Calculated properties

- alpha-V2O5, -1.5% biaxial strain in the (100) plane: DFT (PBE) cell volume per atom 13.0 Å^3/atom [observed: unstrained V2O5 (Pmmn): volume = 12.80 Å³/atom (292 K, diffraction)]